Calculated properties

| Compound | Space group | Case | Theory | Remark | Result | experiment |
|---|---|---|---|---|---|---|
| K2CaNiF6 | Fm-3m | - | DFT (r2SCAN) | - | ΔHf -3.2 eV per atom | - |
| CrOF2 | No. 15 | - | r2SCAN+U+rVV10 | - | largest atom-resolved magnetic moment 1.84 Bohr magnetons; saturation magnetisation μ_0M_s 0.53 T; abs(P(EF)) 100 %; ferromagnetic stabilization energy relative to the lowest competing magnetic order 5 meV per magnetic atom | - |
| TaW2 | No. 139 | - | DFT-PBE | - | ΔHf -0.1 eV per atom | - |
| Hg2TeBr6 | No. 1 | - | r2SCAN+rVV10 | - | net spin moment 0.0 μB per atom | - |
| LiCr3O8 | No. 58 | - | r2SCAN+U | - | ρ_calc 3.46 g/cm3; E_compound − E_competing phases -13 meV per atom | - |
| Li2RaEuH6 | No. 123 | - | DFT (r2SCAN) | - | mean atomic volume 12 Å^3/atom | - |
| Pd2IrSb | No. 216 | - | DFT (r2SCAN) | - | ρ_calc 13.67 g/cm3; E_coh 4.59 eV per atom; electronic density of states at the Fermi level N(EF) 0.53 per eV per atom | - |
| CsSr3PtI5 | No. 47 | - | hybrid DFT (HSE06) | - | calculated VBM–CBM gap 0.0 eV | - |
| VOs2Be | No. 225 | - | DFT (r2SCAN) | - | ΔHf -0.3 eV per atom | - |
| chalcopyrite MgSiAs2 | - | - | diffusion Monte Carlo on cohesion (with LDA's fixed nodes, against r2SCAN) | - | cohesive energy correction ΔE_coh from diffusion quantum Monte Carlo -0.01 eV per atom | - |
| FeOsO4 | No. 13 | - | r2SCAN+U | - | elastic shear modulus 58.6 GPa; modulus of elasticity in tension 159 GPa | - |
| Ho4Ni2InGe4 | C2/m | - | DFT-PBE | 4f moments left out | net spin moment 0.0 μB per atom | - |
| K3AlNb2O8 | No. 164 | - | DFT (r2SCAN) | - | ρ_calc 3.61 g/cm3; E_coh 5.66 eV per atom | - |
| Rb2MgNiCl6 | No. 164 | - | r2SCAN+rVV10 | - | largest atom-resolved magnetic moment 1.56 Bohr magnetons; saturation magnetisation μ_0M_s 0.00 T; ferromagnetic stabilization energy relative to the lowest competing magnetic order -103 meV per magnetic atom | - |
| VCr4ReAs2 | No. 115 | - | DFT-PBE | - | net spin moment 0.0 μB per atom | - |
| BiS | No. 12 | - | r2SCAN+rVV10 | - | net spin moment 0.0 μB per atom | - |
| AgAsS2 | No. 9 | - | DFT (r2SCAN) | - | net spin moment 0.0 μB per atom | - |
| CeB4 | No. 127 | - | DFT-PBE | - | ΔHf -0.6 eV per atom | - |
| Na2Mn3S4 | Cm | - | r2SCAN+rVV10 | - | ρ_calc 2.96 g/cm3; E_coh 3.92 eV per atom | - |
| Tl2Zn3Se4 | No. 21 | - | r2SCAN+rVV10 | - | ΔHf -0.6 eV per atom | - |
| CuPt3O4 | No. 223 | - | DFT (r2SCAN) | the magnetic order is undecided | largest atom-resolved magnetic moment 0.11 Bohr magnetons; saturation magnetisation μ_0M_s 0.02 T; abs(P(EF)) 51 %; ferromagnetic stabilization energy relative to the lowest competing magnetic order 3 meV per magnetic atom | - |
| Mn2Ga2S5 | P-3m1 | - | DFT-PBE | - | ρ_calc 3.54 g/cm3; E_compound − E_competing phases 37 meV per atom; E_coh 3.77 eV per atom | density = 3.73 g/cm³ (trigonal) |
| BaGa2Te4 | No. 97 | - | r2SCAN+rVV10 | - | net spin moment 0.0 μB per atom | - |
| LaB3O6 | No. 146 | spin-restricted | DFT-PBE | - | ρ_calc 4.97 g/cm3; E_coh 6.89 eV per atom | LaB3O6 (C2/c): density = 4.219 g/cm³ (single crystal, calculated from X-ray cell) |
| Ge2SiO6 | No. 5 | - | DFT-PBE | - | net spin moment 0.0 μB per atom | - |
| Ti3Mo2C5 | No. 166 | - | DFT-PBE | - | mean atomic volume 10 Å^3/atom | - |
| CuCrSe2 | P3m1 | - | DFT (r2SCAN) | - | mean atomic volume 19 Å^3/atom | CuCrSe2 (R3m): volume = 18.89 Å³/atom (diffraction) |
| ZrCCl8 | P-1 | - | r2SCAN+rVV10 | - | net spin moment 0.0 μB per atom | - |
| Mn3Cu3SiP2 | No. 189 | - | DFT (r2SCAN) | - | ΔHf -0.3 eV per atom | - |
| InRe3Se4Br2 | No. 12 | - | r2SCAN+rVV10 | - | net spin moment 0.0 μB per atom | - |
| cubic BaZrO3 | Pm-3m | - | an optimally tuned hybrid (PBE-based, with a spin-orbit correction) | - | calculated Eg^dir − Eg (optimally tuned hybrid) 0.22 eV | - |
| MnO | No. 119 | - | hybrid DFT (HSE06) | - | ΔHf -1.9 eV per atom | MnO (cubic, Fm-3m): formation enthalpy = -385 kJ/mol (298 K) |